formula	symmetry	case	functional	result	measured
AgCu2H3Pd4	I4mm, #107	-	isotropic Eliashberg theory in PBEsol	Tc (isotropic Migdal–Eliashberg) 0.0 K	-
O16Pb2Se7	P1, #1	-	GGA-PBEsol	shear elastic modulus 8 GPa; Young's modulus 21 GPa	-
Co2Si2Y	I4/mmm, #139	-	r²SCAN	r2SCAN resistivity of a square wire of width 8 nm at room temperature 17.4 uOhm cm	-
Bi3InTe4	Pm, #6	-	r²SCAN+rVV10	net magnetic moment μ 0.00 μB/atom	-
PSY	Pnma, #62	-	strained cells' stresses (r²SCAN)	input longitudinal modulus for the AMSET calculation 160 GPa	-
Ba2BiNbO6	R-3	-	HSE	calculated band-gap energy 3.17 eV	Ba2BiNbO6 (double perovskite, R-3): band gap = 2.8 eV (film, 300 K, UV-vis-NIR absorption)
LiMgCuGa	P63mc	-	r²SCAN	shear elastic modulus 34 GPa; Young's modulus 85 GPa	-
Ti7O8N3	C2/m	-	r²SCAN, from the optical spectrum	Drude plasma energy ħω_p 2.90 eV	-
Cs2HgCdF6	Fm-3m	(110) surface	GGA-PBEsol	surface formation energy 0.35 J/m2	-
MgCd2GeTe2Se2	R3m	-	r²SCAN+rVV10	crystal density 5.27 g/cc; energy relative to competing phases 42 meV/atom; cohesion energy 3.02 eV/atom	-
LiGa2AsS2	I-4m2	-	TASK	calculated offset of the lowest direct gap above the band gap from the TASK meta-GGA 0.00 eV	-
KS2Ta	P6_3/mmc, #194	(11-22) surface plane	r²SCAN	surface formation energy 0.56 J/m2	-
BS3Y4	I4/mmm, #139	-	GGA-PBEsol	mean atomic volume 20.0 Å³ per atom	-
Mg2HfZr3N6	P3m1	-	r²SCAN	calculated band-gap energy 0.00 eV	-
O12Si3Ta2Tl2	P2_13, #198	-	r²SCAN	crystal density 6.57 g/cc; energy relative to competing phases -14 meV/atom; cohesion energy 6.36 eV/atom	-
W4FeB4	Amm2	-	r²SCAN	formation energy from the elements -0.37 eV/atom	-